Within r²SCAN, ordered Cd<sub>0.75</sub>Zn<sub>0.25</sub>Se<sub>0.75</sub>Te<sub>0.25</sub> (Cm) (remark: without LO-TO splitting) is found to have a highest zone-center phonon of 193 cm-1.

Within PET-OMat-S (machine-learned potential), Ca2RhNiZn (Imm2) (remark: without LO-TO splitting) is found to have a highest zone-center phonon of 210 cm-1.

Within GGA-PBEsol, zirconium(IV) silicate (I4<sub>1</sub>/amd) ((110) biaxial strain, ε = -1%) (remark: without LO-TO splitting) is found to have a highest zone-center phonon of 1013 cm-1. Experiment gives unstrained ZrSiO4 (zircon, tetragonal, I41/amd) a highest zone-centre phonon of 1008 cm⁻¹ (Raman spectroscopy).

ordered In<sub>1.5</sub>Al<sub>0.5</sub>S<sub>3</sub> (Cm) (+1.2% shear deformation between [100] and [010]) was studied in r2SCAN+D3(BJ) (remark: without LO-TO splitting), where its highest zone-center phonon equals 544 cm-1.

Within GGA-PBEsol, AgPtMo<sub>6</sub> (Pm-3) (remark: without LO-TO splitting) is found to have a highest zone-center phonon of 244 cm-1.

ordered Si<sub>0.5</sub>Ge<sub>0.125</sub>Sn<sub>0.375</sub> (Pmm2) was studied in HSE06 (remark: without LO-TO splitting), where its highest zone-center phonon equals 442 cm-1.

Mo<sub>2</sub>ReNbSe<sub>8</sub> (Pmm2) ((010) biaxial strain, ε = +1.5%) was studied in r2SCAN+rVV10 (remark: without LO-TO splitting), where its highest zone-center phonon equals 320 cm-1.

Co<sub>2</sub>TaMg (P4/mmm) ((001) biaxial strain, ε = +0.8%) was studied in GGA-PBEsol (remark: without LO-TO splitting), where its highest zone-center phonon equals 318 cm-1.